Relaxed structures from a DFT study of K on Y's site in Y2O3 (Ia-3)

They can include metastable forms and reference structures, such as a clean host or a free molecule. Learned potentials proposed many of the starting structures, and made any amorphous part.

A periodic cell (KO48Y31, net moment 2 μB), relaxed in DD-RSH-CAM:
80
Lattice="0 0 -10.6087 0 10.6087 0 10.6087 0 0" pbc="T T T"
Y 5.3 0.016 -10.599
Y 5.311 5.3 -10.599
Y 10.607 5.299 -10.583
Y 7.947 7.611 -10.563
K 0.047 0.08 -10.514
Y 7.907 2.373 -10.518
Y 2.759 8.232 -10.447
O 3.79 1.377 -9.561
O 1.484 6.626 -9.561
O 6.768 3.929 -9.543
O 8.949 9.114 -9.361
O 1.05 3.793 -9.229
O 6.336 6.767 -9.205
O 4.355 9.135 -9.201
O 6.62 1.052 -9.115
O 9.332 1.678 -9.087
O 3.927 4.261 -9.114
O 9.215 6.288 -9.13
O 1.526 9.339 -8.952
Y 5.274 2.65 -8.289
Y 10.582 7.962 -8.276
Y 2.298 5.291 -7.957
Y 8.283 0.02 -7.944
Y 7.6 5.296 -7.943
Y 2.991 10.585 -7.941
Y 10.572 2.655 -7.599
Y 5.331 7.955 -7.579
O 1.374 1.042 -6.803
O 9.208 4.264 -6.77
O 3.923 6.352 -6.781
O 6.684 9.567 -6.757
O 4.251 1.491 -6.685
O 6.339 3.818 -6.674
O 1.042 6.774 -6.679
O 9.575 9.124 -6.613
O 1.485 3.931 -6.352
O 9.137 1.381 -6.269
O 6.796 6.687 -6.335
O 3.826 9.226 -6.329
Y 5.297 0.014 -5.335
Y 10.607 0.012 -5.292
Y 2.654 2.327 -5.346
Y 7.961 3.003 -5.296
Y 5.304 5.306 -5.301
Y 10.605 5.298 -5.338
Y 2.645 7.607 -5.317
Y 7.946 8.313 -5.312
O 6.76 1.383 -4.268
O 3.822 3.93 -4.255
O 9.111 6.683 -4.266
O 1.48 9.216 -4.195
O 1.074 1.515 -3.985
O 9.577 3.854 -3.936
O 4.251 6.798 -3.915
O 6.313 9.121 -3.929
O 3.939 1.065 -3.841
O 6.692 4.259 -3.812
O 1.382 6.332 -3.848
O 9.205 9.561 -3.759
Y 10.56 7.881 -3.081
Y 5.308 2.673 -3.004
Y 2.381 0.091 -2.696
Y 7.497 10.559 -2.714
Y 3.025 5.328 -2.649
Y 8.299 5.296 -2.64
Y 0.151 2.784 -2.381
Y 5.294 7.941 -2.283
O 9.165 1.242 -1.745
O 1.408 4.356 -1.477
O 6.686 6.338 -1.48
O 3.886 9.539 -1.46
O 6.392 1.482 -1.395
O 4.282 3.835 -1.387
O 9.57 6.813 -1.384
O 1.226 8.896 -1.431
O 1.656 1.535 -1.274
O 9.14 3.884 -1.083
O 6.765 9.223 -1.062
O 3.856 6.677 -1.023
Y 2.668 3.013 -0.012

A periodic cell (KO48Y31, charge +1, net moment 3 μB), relaxed in DD-RSH-CAM:
80
Lattice="0 0 -10.6087 0 10.6087 0 10.6087 0 0" pbc="T T T"
Y 5.306 0.02 -10.598
Y 0.011 5.31 -10.588
Y 5.287 5.279 -10.6
K 0.123 0.125 -10.496
Y 7.912 2.38 -10.518
Y 2.777 8.229 -10.459
O 3.795 1.375 -9.564
O 6.776 3.937 -9.543
O 1.504 6.619 -9.538
O 8.897 9.181 -9.39
O 1.04 3.796 -9.232
O 6.332 6.759 -9.221
O 4.359 9.137 -9.206
O 6.618 1.066 -9.102
O 9.332 1.653 -9.076
O 3.927 4.253 -9.115
O 9.213 6.402 -9.127
O 1.532 9.33 -8.954
Y 5.269 2.658 -8.282
Y 0.088 7.91 -8.224
Y 2.325 5.267 -7.948
Y 7.605 5.305 -7.938
Y 3.006 10.591 -7.939
Y 8.23 0.148 -7.829
Y 10.59 2.666 -7.601
Y 5.321 7.955 -7.584
O 1.374 1.041 -6.812
O 9.223 4.276 -6.781
O 3.928 6.351 -6.781
O 4.253 1.49 -6.681
O 6.349 3.826 -6.678
O 1.065 6.773 -6.669
O 9.537 9.143 -6.707
O 6.673 9.578 -6.75
O 1.49 3.924 -6.353
O 6.797 6.695 -6.35
O 3.823 9.22 -6.332
O 9.136 1.402 -6.247
Y 0.017 0.009 -5.3
Y 5.277 0.006 -5.316
Y 2.658 2.323 -5.335
Y 7.955 3.025 -5.284
Y 0.01 5.288 -5.323
Y 5.304 5.306 -5.303
Y 2.667 7.605 -5.296
Y 7.943 8.31 -5.321
O 6.762 1.381 -4.277
O 3.828 3.928 -4.257
O 9.115 6.68 -4.286
O 1.474 9.213 -4.194
O 1.066 1.506 -3.988
O 9.58 3.856 -3.933
O 4.258 6.793 -3.912
O 6.319 9.115 -3.927
O 3.938 1.064 -3.829
O 6.692 4.259 -3.814
O 1.383 6.332 -3.843
O 9.21 9.557 -3.8
Y 10.557 7.878 -3.091
Y 5.31 2.666 -3.003
Y 2.379 0.089 -2.697
Y 3.022 5.32 -2.652
Y 8.308 5.282 -2.664
Y 7.51 10.559 -2.728
Y 0.149 2.781 -2.377
Y 5.28 7.945 -2.296
O 9.18 1.216 -1.722
O 1.401 4.361 -1.47
O 6.681 6.323 -1.487
O 3.891 9.535 -1.46
O 6.413 1.479 -1.392
O 4.278 3.824 -1.388
O 9.554 6.804 -1.395
O 1.213 8.885 -1.424
O 1.655 1.537 -1.281
O 9.145 3.893 -1.07
O 6.802 9.21 -1.051
O 3.855 6.672 -1.026
Y 2.667 3.007 -0.018
Y 7.88 7.515 -0.044
